At the PBEsol level, tetragonal perovskite barium zirconium sulfide shows a G<sub>Hill</sub> of 35.33 GPa, an isotropic Young's modulus in the Voigt–Reuss–Hill (VRH) scheme of 91.74 GPa, an elastic stiffness c11 of 112.7 GPa, an elastic stiffness c12 of 46.39 GPa and an elastic stiffness c13 of 53.29 GPa. When BaZrS3 (Pnma) is measured, the Young's modulus is 84.2 GPa (single crystal, nanoindentation).
According to PBEsol, Li<sub>2</sub>CsCl<sub>3</sub> [#115] has a G<sub>Hill</sub> of 10.65 GPa, an isotropic Young's modulus in the Voigt–Reuss–Hill (VRH) scheme of 27.65 GPa, an elastic stiffness c11 of 39.58 GPa, an elastic stiffness c12 of 11.34 GPa and an elastic stiffness c13 of 19.04 GPa.
According to PET-OMAD-S (machine-learned potential), InB<sub>3</sub>N<sub>4</sub> [#160] has a G<sub>Hill</sub> of 146.2 GPa, an isotropic Young's modulus in the Voigt–Reuss–Hill (VRH) scheme of 368.2 GPa, an elastic stiffness c11 of 423.7 GPa, an elastic stiffness c12 of 96.77 GPa, an elastic stiffness c13 of 185.2 GPa and an elastic stiffness c33 of 570.4 GPa.
At the SevenNet-l3i5 (machine-learned potential) level, Ni<sub>2</sub>NbTaTi<sub>2</sub>Si<sub>10</sub> [#139] shows a G<sub>Hill</sub> of 25.98 GPa, an isotropic Young's modulus in the Voigt–Reuss–Hill (VRH) scheme of 73.53 GPa, an elastic stiffness c11 of 247.9 GPa, an elastic stiffness c12 of 146.2 GPa, an elastic stiffness c13 of 93.73 GPa and an elastic stiffness c33 of 176.4 GPa.
At the r2SCAN level, ZnMg<sub>3</sub>N<sub>2</sub>O [#123] shows a G<sub>Hill</sub> of 73.27 GPa, an isotropic Young's modulus in the Voigt–Reuss–Hill (VRH) scheme of 185.3 GPa, an elastic stiffness c11 of 279.9 GPa, an elastic stiffness c12 of 19.03 GPa and an elastic stiffness c13 of 65.26 GPa.
According to SevenNet-l3i5 (machine-learned potential), Ga<sub>3</sub>Pt<sub>4</sub>TiSr<sub>2</sub> [#115] has a G<sub>Hill</sub> of 18.09 GPa, an isotropic Young's modulus in the Voigt–Reuss–Hill (VRH) scheme of 51.11 GPa, an elastic stiffness c11 of 114.0 GPa, an elastic stiffness c12 of 78.65 GPa, an elastic stiffness c13 of 93.42 GPa and an elastic stiffness c33 of 134.4 GPa.
At the PET-MAD-S 1.6 (machine-learned potential) level, WRh3 [Pm-3m] shows a G<sub>Hill</sub> of 139.6 GPa, an isotropic Young's modulus in the Voigt–Reuss–Hill (VRH) scheme of 354.6 GPa, a relative total energy (P63/mmc phase taken as zero) of 51.16 meV per atom, a Hill-averaged Poisson ratio of 0.270, a polycrystalline P-wave velocity of 5.531 km/s and a polycrystalline transverse sound velocity of 3.103 km/s.
According to PET-OMat-S (machine-learned potential), AlGaS2Se [Cm] has a G<sub>Hill</sub> of 18.48 GPa, an isotropic Young's modulus in the Voigt–Reuss–Hill (VRH) scheme of 44.98 GPa, a Hill-averaged Poisson ratio of 0.217, a polycrystalline P-wave velocity of 3.897 km/s, a polycrystalline transverse sound velocity of 2.342 km/s and a Debye temperature Θ<sub>D</sub> from the average sound velocity of 268.7 K.
According to MACE-MPA-0 (machine-learned potential), Co2Zn2GaSn [Amm2] has a G<sub>Hill</sub> of 52.01 GPa, an isotropic Young's modulus in the Voigt–Reuss–Hill (VRH) scheme of 134.5 GPa, a Hill-averaged Poisson ratio of 0.293, a polycrystalline P-wave velocity of 4.861 km/s, a polycrystalline transverse sound velocity of 2.631 km/s and a Debye temperature Θ<sub>D</sub> from the average sound velocity of 346.2 K.
According to MACE-MPA-0+D3(BJ) (machine-learned potential), Y6MoO12 [R-3] has a G<sub>Hill</sub> of 63.84 GPa, an isotropic Young's modulus in the Voigt–Reuss–Hill (VRH) scheme of 166.7 GPa, an elastic stiffness c11 of 221.9 GPa, an elastic stiffness c12 of 113.5 GPa, an elastic stiffness c13 of 89.55 GPa and an elastic stiffness c33 of 255.6 GPa.
At the PET-OMat-S (machine-learned potential) level, CrMn2Pd [Fm-3m] (remark: doubtful: the cell is unstable against strain in DFT) shows a G<sub>Hill</sub> of 25.74 GPa, an isotropic Young's modulus in the Voigt–Reuss–Hill (VRH) scheme of 72.42 GPa, an elastic stiffness c11 of 140.7 GPa, an elastic stiffness c12 of 124.2 GPa, an elastic stiffness c44 of 52.53 GPa and a Hill-averaged Poisson ratio of 0.407.
According to SevenNet-l3i5+D3(BJ) (machine-learned potential), GaCdSbS [#160] has a G<sub>Hill</sub> of 15.94 GPa, an isotropic Young's modulus in the Voigt–Reuss–Hill (VRH) scheme of 42.85 GPa, an elastic stiffness c11 of 71.46 GPa, an elastic stiffness c12 of 36.32 GPa, an elastic stiffness c13 of 31.96 GPa and an elastic stiffness c33 of 69.08 GPa.
According to MACE-MPA-0 (machine-learned potential), CoCu<sub>2</sub>I<sub>4</sub> [#42] has a G<sub>Hill</sub> of 9.14 GPa, an isotropic Young's modulus in the Voigt–Reuss–Hill (VRH) scheme of 23.31 GPa, a Hill-averaged Poisson ratio of 0.275, a polycrystalline P-wave velocity of 2.385 km/s, a polycrystalline transverse sound velocity of 1.328 km/s and a Debye temperature Θ<sub>D</sub> from the average sound velocity of 139.0 K.
According to SevenNet-l3i5 (machine-learned potential), Al<sub>6</sub>NiIrRu<sub>4</sub> [#99] has a G<sub>Hill</sub> of 58.53 GPa, an isotropic Young's modulus in the Voigt–Reuss–Hill (VRH) scheme of 159.9 GPa, an elastic stiffness c11 of 312.9 GPa, an elastic stiffness c12 of 149.3 GPa, an elastic stiffness c13 of 146.6 GPa and an elastic stiffness c33 of 286.0 GPa.
According to MACE-MPA-0+D3(BJ) (machine-learned potential), YScCu2Te4 [P2/m] has a G<sub>Hill</sub> of 23.39 GPa, an isotropic Young's modulus in the Voigt–Reuss–Hill (VRH) scheme of 60.19 GPa, a Hill-averaged Poisson ratio of 0.287, a polycrystalline P-wave velocity of 3.553 km/s, a polycrystalline transverse sound velocity of 1.943 km/s and a Debye temperature Θ<sub>D</sub> from the average sound velocity of 218.2 K.
According to MACE-MPA-0 (machine-learned potential), MoTiSi<sub>2</sub>C<sub>4</sub> [#156] has a G<sub>Hill</sub> of 78.25 GPa, an isotropic Young's modulus in the Voigt–Reuss–Hill (VRH) scheme of 204.2 GPa, an elastic stiffness c11 of 319.0 GPa, an elastic stiffness c12 of 112.9 GPa, an elastic stiffness c13 of 127.6 GPa and an elastic stiffness c33 of 215.4 GPa.
At the MACE-MPA-0 (machine-learned potential) level, RuTa<sub>5</sub> [#65] shows a G<sub>Hill</sub> of 77.25 GPa, an isotropic Young's modulus in the Voigt–Reuss–Hill (VRH) scheme of 209.7 GPa, a Hill-averaged Poisson ratio of 0.357, a polycrystalline P-wave velocity of 4.650 km/s, a polycrystalline transverse sound velocity of 2.193 km/s and a Debye temperature Θ<sub>D</sub> from the average sound velocity of 283.9 K.
At the PET-OMat-S (machine-learned potential) level, NbZrN [#129] shows a G<sub>Hill</sub> of 92.77 GPa, an isotropic Young's modulus in the Voigt–Reuss–Hill (VRH) scheme of 240.3 GPa, an elastic stiffness c11 of 297.7 GPa, an elastic stiffness c12 of 130.2 GPa, an elastic stiffness c13 of 141.9 GPa and an elastic stiffness c33 of 344.0 GPa.
At the MACE-MPA-0 (machine-learned potential) level, Al<sub>4</sub>PtCo<sub>2</sub> [#166] shows a G<sub>Hill</sub> of 86.62 GPa, an isotropic Young's modulus in the Voigt–Reuss–Hill (VRH) scheme of 221.4 GPa, an elastic stiffness c11 of 284.5 GPa, an elastic stiffness c12 of 107.6 GPa, an elastic stiffness c13 of 103.5 GPa and an elastic stiffness c33 of 298.2 GPa.
At the PET-MAD-S 1.6 (machine-learned potential) level, WYO<sub>4</sub> [#88] shows a G<sub>Hill</sub> of 31.39 GPa, an isotropic Young's modulus in the Voigt–Reuss–Hill (VRH) scheme of 88.11 GPa, an elastic stiffness c11 of 247.4 GPa, an elastic stiffness c12 of 148.8 GPa, an elastic stiffness c13 of 91.25 GPa and an elastic stiffness c33 of 227.1 GPa.
According to MACE-MPA-0 (machine-learned potential), SnCs<sub>2</sub>Cl<sub>4</sub>I<sub>2</sub> [#139] has a G<sub>Hill</sub> of 4.65 GPa, an isotropic Young's modulus in the Voigt–Reuss–Hill (VRH) scheme of 11.70 GPa, an elastic stiffness c11 of 16.09 GPa, an elastic stiffness c12 of 5.09 GPa, an elastic stiffness c13 of 5.16 GPa and an elastic stiffness c33 of 10.64 GPa.
At the PET-OMat-S (machine-learned potential) level, Ag<sub>4</sub>V [#12] shows a G<sub>Hill</sub> of 29.14 GPa, an isotropic Young's modulus in the Voigt–Reuss–Hill (VRH) scheme of 78.43 GPa, a highest Γ-point phonon frequency of the simulation cell of 182.1 cm⁻¹, a Hill-averaged Poisson ratio of 0.346, a polycrystalline P-wave velocity of 3.660 km/s and a polycrystalline transverse sound velocity of 1.777 km/s.
According to MACE-MPA-0 (machine-learned potential), MnCa<sub>5</sub>Se<sub>6</sub> [#12] has a G<sub>Hill</sub> of 31.36 GPa, an isotropic Young's modulus in the Voigt–Reuss–Hill (VRH) scheme of 78.04 GPa, a Hill-averaged Poisson ratio of 0.244, a polycrystalline P-wave velocity of 4.853 km/s, a polycrystalline transverse sound velocity of 2.823 km/s and a Debye temperature Θ<sub>D</sub> from the average sound velocity of 316.2 K.
At the SevenNet-0 (machine-learned potential) level, PtGe<sub>4</sub> [#152] shows a G<sub>Hill</sub> of 14.68 GPa, an isotropic Young's modulus in the Voigt–Reuss–Hill (VRH) scheme of 41.63 GPa, an elastic stiffness c11 of 99.63 GPa, an elastic stiffness c12 of 73.26 GPa, an elastic stiffness c13 of 77.20 GPa and an elastic stiffness c33 of 107.3 GPa.
At the MACE-MPA-0 (machine-learned potential) level, Ti4InCN2 [P-6m2] shows a G<sub>Hill</sub> of 103.9 GPa, an isotropic Young's modulus in the Voigt–Reuss–Hill (VRH) scheme of 266.4 GPa, an elastic stiffness c11 of 377.8 GPa, an elastic stiffness c12 of 130.3 GPa, an elastic stiffness c13 of 116.9 GPa and an elastic stiffness c33 of 353.9 GPa.
At the PET-OMat-S (machine-learned potential) level, GaIn<sub>3</sub>BAs<sub>5</sub> [#160] shows a G<sub>Hill</sub> of 25.67 GPa, an isotropic Young's modulus in the Voigt–Reuss–Hill (VRH) scheme of 66.93 GPa, an elastic stiffness c11 of 84.16 GPa, an elastic stiffness c12 of 42.32 GPa, an elastic stiffness c13 of 35.10 GPa and an elastic stiffness c33 of 122.2 GPa.
According to r2SCAN+rVV10, Hf2MnFeIr2Al2 [P-4m2] (remark: doubtful) has a G<sub>Hill</sub> of 66.43 GPa, an isotropic Young's modulus in the Voigt–Reuss–Hill (VRH) scheme of 177.2 GPa, an elastic stiffness c11 of 297.6 GPa, an elastic stiffness c12 of 77.63 GPa, an elastic stiffness c13 of 159.2 GPa and an elastic stiffness c33 of 213.2 GPa.
At the MACE-MPA-0 (machine-learned potential) level, TiY<sub>3</sub>Ca<sub>2</sub>O<sub>8</sub> [#8] shows a G<sub>Hill</sub> of 52.70 GPa, an isotropic Young's modulus in the Voigt–Reuss–Hill (VRH) scheme of 138.4 GPa, a Hill-averaged Poisson ratio of 0.313, a polycrystalline P-wave velocity of 6.524 km/s, a polycrystalline transverse sound velocity of 3.404 km/s and a Debye temperature Θ<sub>D</sub> from the average sound velocity of 474.7 K.
According to PET-OMat-S (machine-learned potential), CoRu<sub>7</sub>Mo<sub>2</sub> [#156] has a G<sub>Hill</sub> of 128.9 GPa, an isotropic Young's modulus in the Voigt–Reuss–Hill (VRH) scheme of 332.1 GPa, an elastic stiffness c11 of 433.9 GPa, an elastic stiffness c12 of 184.8 GPa, an elastic stiffness c13 of 159.5 GPa and an elastic stiffness c33 of 478.1 GPa.
According to PET-MAD-S 1.6 (machine-learned potential), Y4Cu4Se3STe4 [Pm] has a G<sub>Hill</sub> of 12.48 GPa, an isotropic Young's modulus in the Voigt–Reuss–Hill (VRH) scheme of 32.90 GPa, a Hill-averaged Poisson ratio of 0.318, a polycrystalline P-wave velocity of 2.919 km/s, a polycrystalline transverse sound velocity of 1.508 km/s and a Debye temperature Θ<sub>D</sub> from the average sound velocity of 169.1 K.
According to SevenNet-0 (machine-learned potential), Al<sub>4</sub>CuPt<sub>2</sub> [#166] has a G<sub>Hill</sub> of 19.36 GPa, an isotropic Young's modulus in the Voigt–Reuss–Hill (VRH) scheme of 55.47 GPa, an elastic stiffness c11 of 182.9 GPa, an elastic stiffness c12 of 125.2 GPa, an elastic stiffness c13 of 109.0 GPa and an elastic stiffness c33 of 187.3 GPa.
According to PET-OMat-S (machine-learned potential), AlGaPd<sub>2</sub>Mg<sub>4</sub> [#187] has a G<sub>Hill</sub> of 40.96 GPa, an isotropic Young's modulus in the Voigt–Reuss–Hill (VRH) scheme of 104.0 GPa, an elastic stiffness c11 of 145.2 GPa, an elastic stiffness c12 of 66.88 GPa, an elastic stiffness c13 of 38.40 GPa and an elastic stiffness c33 of 112.5 GPa.